Computed values

According to RS-DDH+SOC, Y2Sc3In2N7 (yttrium scandium indium nitride) [R3m, rhombohedral] has a calculated band gap of 1.52 eV.

According to HSE06 hybrid DFT, Mg2OS5ScW [P1, triclinic] has a calculated band gap of 0.00 eV.

At the HSE06 hybrid DFT level, Cd3BeS3Te [R3m] shows a calculated band gap of 2.05 eV.

According to rev-vdW-DF2, ZrF4 [Fdd2] has a calculated band gap of 6.30 eV.

According to HSEsol+SOC, intermetallic HfCu2Zn [P4/mmm, tetragonal] has a calculated band gap of 0.00 eV.

According to GGA-PBEsol, ScVN2 [R-3m] (on the lattice of ScTiN2) has a calculated band gap of 0.00 eV.

According to HSEsol, Pb3SeTe3Zn [Cm, monoclinic] (remark: doubtful: the k-points may have missed a band edge, or a crossing of bands) has a calculated band gap of 0.87 eV.

At the HSE06 hybrid DFT level, Y2NiP [Amm2] shows a calculated band gap of 0.00 eV.

At the GFN1-xTB (tight binding) level, r-BN [R3m] (+1% uniaxial strain along [11-20]) shows a calculated band gap of 3.99 eV. When unstrained BN (3-layer polytype, R3m) is measured, the optical gap is 5.95 eV (8 K, micro-photoluminescence).

At the GGA-PBEsol level, CaSc2ZrO6 [R3] (+1.2% shear strain between [11-20] and [0001]) shows a calculated band gap of 4.35 eV.

According to LDA (VWN), YAlSi [P-6m2] has a calculated band gap of 0.00 eV.

According to HSE06 hybrid DFT, monoclinic AlNbO4 [C2/m, monoclinic] has a calculated band gap of 5.12 eV.

At the HSE06 hybrid DFT level, intermetallic MgZr2Cu [P4mm, tetragonal] shows a calculated band gap of 0.00 eV.

According to GGA-PBEsol, ScPb2NbO6 (scandium lead niobium oxide) [Amm2, orthorhombic] has a calculated band gap of 2.66 eV. As measured, ScPb2NbO6 (alloy, Pm-3m) has a band gap of 3.2 eV (optical absorption edge).

According to DD-r2SCANH, C4HgN4S4Zn [I-4, tetragonal] has a calculated band gap of 4.88 eV.

At the HSE06 hybrid DFT level, MgSc2ZrO (magnesium scandium zirconium oxide) [P4/mmm, tetragonal] shows a calculated band gap of 0.00 eV.

At the r2SCAN+D4 level, intermetallic Sr2Ag [I4/mmm, tetragonal] (in the unit cell of Ba2Ag) shows a calculated band gap of 0.00 eV.

According to DFT-LDA, CSi11 [Pmm2] has a calculated band gap of 0.00 eV.

At the HSE06 hybrid DFT level, Al3AsIn2N4 [R3m, rhombohedral] shows a calculated band gap of 0.00 eV.

At the evGW0@r2SCAN level, Ba2BeN2 (barium beryllium nitride) [I4/mmm, tetragonal] (uniaxially strained by +0.75% along [100]) shows a calculated band gap of 1.59 eV.

According to DFT-LDA, ZnIn2Te4 (zinc indium telluride) [I-4, tetragonal] has a calculated band gap of 0.82 eV. Experimentally, ZnIn2Te4 (I-4) has a band gap of 1.4 eV (indirect, photoconductivity).

At the evGW@r2SCAN level, chalcopyrite As2SnZn [I-42d, tetragonal] shows a calculated band gap of 0.67 eV. When it is measured, the band gap is 0.73 eV.

At the HSE12 level, LuNbO4 [C2/m] shows a calculated band gap of 5.38 eV.

According to MN15, Ta2O5 (tantalum oxide) [Pmmn, orthorhombic] (uniaxially strained by -3% along [010]) has a calculated band gap of 5.71 eV. Measurements on unstrained Ta2O5 (phase not stated) find a band gap of 4.0 eV.

According to HSE06 hybrid DFT, intermetallic Au2AgNiIn2 [C2, monoclinic] (+3% isotropic strain within the (010) plane) (remark: doubtful: it relaxed to a cell whose proportions differ from the given one's by over 8%) has a calculated band gap of 0.00 eV.

According to AM05, GeSSn2Te2 [Cm, monoclinic] has a calculated band gap of 0.15 eV.

According to DFT-LDA, N2SeZr2 [P6_3/mmc, hexagonal] (external pressure of 8 GPa) has a calculated band gap of 0.27 eV.

At the HSEsol level, CsRbZn2P2 [P-3m1] shows a calculated band gap of 1.18 eV.

According to HISS, famatinite-type Cu3SbSe4 (remark: doubtful) has a calculated band gap of 0.80 eV. Experimentally, Cu3SbSe4 (I-42m) has a band gap of 0.31 eV (300 K, reported gaps scatter widely, probably defects, absorption).

According to HISS, In2Al5As4Bi3 [R3m] (+0.8% uniaxial strain along [1-100]) has a calculated band gap of 0.00 eV.

At the HSE06 hybrid DFT level, intermetallic YZr3 [Pmm2, orthorhombic] shows a calculated band gap of 0.00 eV.

At the DD-RSH-CAM level, InOPSe2Te [P1, triclinic] shows a calculated band gap of 2.66 eV.